DFT results

Crystal & Space group & System & Theory & Remark & Result & observed \\
\hline
4H-zinc sulfide & - & (11-20)-oriented surface, 3.8 Å thick film & DFT-LDA & - & valence band maximum below the vacuum level 6.2 eV & ZnS (phase not stated): ionisation energy 7.6 eV \\
MgZn5S3Te3 & Pm & neutral vacancy on the Te sublattice (site 2 of 3), 24-atom supercell, referenced to the pure elements & PBE+D3(BJ) & doubtful: it includes the strain energy of another functional's geometry & E_form 3.5 eV & - \\
BaTiO3 & Pm & - & GGA-PBEsol & - & calculated maximum bandgap in the neighbourhood of the Fermi energy 1.955 eV; calculated energy gap between occupied and unoccupied states 1.955 eV & BaTiO3 (P4mm): band gap 3.3 eV \\
ordered MgS0.8Te0.2 & I-4m2 & (100)-oriented surface, 4.1 Å thick film & GGA-PBEsol & - & conduction band minimum below the vacuum level 3.2 eV & - \\
ZrGe2Si3N8 & Pm & neutral vacancy on the N sublattice (site 8 of 8), supercell of 42 atoms & GGA-PBEsol & doubtful: the moment doesn't fit the electron count, so bands are partly filled on this k-mesh & calculated maximum bandgap in the neighbourhood of the Fermi energy 0.850 eV; calculated energy gap between occupied and unoccupied states 0.000 eV & - \\
LaBiFe2O6 & R3 & - & GGA-PBE & - & max. atomic spin moment ms 3.696 μ_B & - \\
Ag (silver) & R-3m & - & GGA-PBEsol & - & DOS within ~0.2 eV of EF 0.277 states/eV per atom; ⟨vF⟩ 13.04 10⁵ m/s & - \\
Sc2Nb2AuAg & Cm & (010)-oriented surface, 7.6 Å thick film & r²SCAN & - & workfunction 3.5 eV & - \\
ordered Zr0.5Hf0.5O2 & I-4m2 & (100)-oriented surface, 6.0 Å thick film & HSE06@PBE & - & calculated Eg 5.6 eV & - \\
ordered Mg0.2Zn0.8O & C2/m & (100)-oriented surface, 4.3 Å thick film & r²SCAN & - & calculated smallest valence-to-conduction band gap at the same k-point 0.207 eV & Mg0.2Zn0.8O (alloy, Fm-3m): smallest direct gap 4.73 eV (film, abstract says band gap) \\
ordered Sn0.2Si0.8 & C2/m & P-for-Si substitution (site 4 of 4), site fraction 1/24 & GGA-PBE & - & unit-cell edge length a 7.007 Å; length of lattice vector b 4.025 Å; unit-cell parameter c 16.62 Å; average of the 4 shortest interatomic distances from the doping site 2.484 Å; lattice volume change on a per-atom basis -0.123 % & - \\
rock-salt titanium nitride & Fm-3m & (110)-oriented surface, 8.9 Å thick film & revPBE & - & workfunction 2.6 eV & TiN (Fm-3m): work function 4.7 eV \\
Zr3Se4Te2 & P3m1 & neutral vacancy on the Te sublattice (site 1 of 2), 36-atom supercell, referenced to the pure elements & r²SCAN & doubtful: it includes the strain energy of another functional's geometry & E_form 3.0 eV & - \\
SnO (tin monoxide) & Pmmn & Ga-for-Sn substitution, biaxial ε∥ = -1.6% on (100), 25% Ga & rev-vdW-DF2 & - & unit-cell edge length a 3.777 Å; length of lattice vector b 3.725 Å; unit-cell parameter c 4.672 Å; average of the 4 shortest interatomic distances from the doping site 2.075 Å; lattice volume change on a per-atom basis -5.231 % & - \\
D022 VPd3 & I4/mmm & (100) surface, 3.8 Å film & WC & - & surface energy per unit area 2.1 J m-2 & - \\
3R-tungsten disulfide & - & two-dimensional (2D) nanosheet, thickness of 2 layers & HSE06@PBE & doubtful & conduction band minimum below the vacuum level 3.5 eV & - \\